[DFT-HSE06] Cs2HfCl4Br2 (C2/m), (100) plane strained biaxially by +3%: calculated bandgap energy = 4.96 eV
[DFT-r2SCAN] BaSn2Te3 (P-3m1): mean atomic volume = 36.3 Å³/atom
[HISS+SOC] MgV2O6 (C2/m): mean atomic volume = 13.0 Å³/atom [measured: volume = 11.28 Å³/atom (diffraction)]
[SOGGA11] Sr2ZnBi2 (Cmc21) (remark: doubtful: the gap is so narrow that the bands may be crossed or inverted): calculated bandgap energy = 0.09 eV
[DFT-r2SCAN] Hf3NbGa2N2 (P3m1): electronic density of states near the Fermi level (within about 0.2 eV) = 0.422 states/eV per atom
[rVV10] RhO2F6 (P-1), under an applied pressure of 4 GPa: min. optical phonon freq. at Γ (imag. as negative) = 104.2 cm^-1
[DFT-HSE06] Hf3AgCu2 (P4/mmm): mean atomic volume = 18.0 Å³/atom
[HSEsol] Sr2RuGa (R3m), at 3 GPa: mean atomic volume = 29.1 Å³/atom
[MACE-MPA-0 (machine-learned potential)] Y2Cu2Te (P-6m2): second-order elastic constant C44 = 25.93 GPa, ν_H = 0.325, longitudinal sound speed in the polycrystalline material = 3.963 km/s, polycrystalline shear wave velocity = 2.017 km/s, θ_D from elastic constants = 234.7 K
[PET-OMAD-S (machine-learned potential)] Pb3Si5Ge8 (R3m) (remark: without LO-TO splitting): highest phonon wavenumber at q = 0 (without LO–TO splitting) = 368 cm^-1
[DFT-PBEsol] BaCu3O4 (Cmmm): ΔH_f = -1.13 eV atom⁻¹
[DFT-r2SCAN] TiPdS2 (R-3m): electronic density of states near the Fermi level (within about 0.2 eV) = 0.498 states/eV per atom, average electron speed at the Fermi level = 2.836 10⁵ m/s, intraband plasma frequency ω_p (isotropic average) = 2.582 eV, bare in-plane plasma frequency ω_p,ab = 2.412 eV, c-axis Drude plasma frequency = 2.893 eV, direction-averaged ρλ = 27.61 10⁻¹⁶ Ω m²
[BEEF-vdW] Co3InN (Pm-3m), on the lattice of Co3PdN: min. optical phonon freq. at Γ (imag. as negative) = 160.6 cm^-1
[DFT-HSE06] In2SbTe (P4/mmm): electronic density of states near the Fermi level (within about 0.2 eV) = 0.276 states/eV per atom, average electron speed at the Fermi level = 11.28 10⁵ m/s
[DFT-r2SCAN] AuCuGa2O4 (P-6m2), under an applied pressure of 8 GPa: min. optical phonon freq. at Γ (imag. as negative) = 44.60 cm^-1
[DFT-PBEsol] Li2O (P4_2/mnm), initial symmetry Pnnm (remark: without LO-TO splitting): highest phonon wavenumber at q = 0 (without LO–TO splitting) = 702 cm^-1 [measured: Li2O (antifluorite, Fm-3m): highest zone-centre phonon = 520 cm⁻¹ (powder, Raman spectroscopy)]
[DFT-r2SCAN] Sr9P5N (Cm): ΔH_f = -1.12 eV atom⁻¹
[GW (G₀W₀@r2SCAN)] Ca2SnO4 (Pnma): calculated E_g (direct) = 4.606 eV [measured: Ca2SnO4 (Pbam): band gap = 5.05 eV]
[BLYP] Cs2AcLaTeS3 (Pm), fixed Cs2AcLaSeS3 cell: calculated E_g (direct) = 2.051 eV
[r2SCAN-L] Pb2HgSeTe2 (Imm2) (remark: doubtful: it includes the strain energy of another functional's geometry): ΔH_f = -0.34 eV atom⁻¹
[DFT-r2SCAN] Cr4N (Cmmm), under an applied pressure of 7.5 GPa: lattice constant a = 5.480 angstrom, b-axis length = 6.787 angstrom, lattice constant c = 2.705 angstrom, mass density = 7.328 g/cm³, ⟨d_NN⟩ = 1.909 angstrom, shortest N–neighbor distance in the first coordination shell = 1.903 angstrom
[DFT-HSE06] RbSbF6 (Fm-3m), on the lattice of CsSbF6: calculated bandgap energy = 7.81 eV
[DFT-r2SCAN] WZr2TiN2 (Amm2): mass density = 8.706 g/cm³, ⟨d_NN⟩ = 2.120 angstrom, lattice constant a = 3.140 angstrom, b-axis length = 7.761 angstrom, lattice constant c = 6.922 angstrom, average distance from the W site to its 3 nearest neighbors = 2.116 angstrom
[LDA (VWN)] TaW2Ru (Pm): electronic density of states near the Fermi level (within about 0.2 eV) = 0.884 states/eV per atom, average electron speed at the Fermi level = 4.001 10⁵ m/s
[CAM-B3LYP] BeAg2TiSe4 (I-4), at 2 GPa: mean atomic volume = 23.1 Å³/atom
[DFT-PBEsol] RbNa4AuP2 (R-3m): min. optical phonon freq. at Γ (imag. as negative) = 46.17 cm^-1
[DFT-r2SCAN] tetragonal YC2 (I4/mmm), -1% uniaxial strain along [110]: mean atomic volume = 13.8 Å³/atom [measured: unstrained YC2 (I4/mmm): volume = 13.95 Å³/atom (diffraction)]
[SCAN+rVV10] CaN6 (P2_1/m): harmonic mean of the directional hole effective masses = 3.032 m_0
[DFT-PBEsol] CaYB4 (P6/mmm): ΔH_f = -0.40 eV atom⁻¹
[DFT-PBEsol] ordered YTe0.5S0.5 (R-3m): bulk modulus B = 82 GPa
[DFT-PBEsol] CdGaSbS (R3m): Hill-averaged shear modulus G_H = 25.03 GPa, E_VRH = 65.23 GPa, second-order elastic constant C11 = 94.96 GPa, second-order elastic constant C12 = 37.05 GPa, second-order elastic constant C13 = 31.97 GPa, second-order elastic constant C33 = 104.6 GPa
[DFT-r2SCAN] RbCdBiI6 (P312), under an applied pressure of 3 GPa (remark: without LO-TO splitting): highest phonon wavenumber at q = 0 (without LO–TO splitting) = 142 cm^-1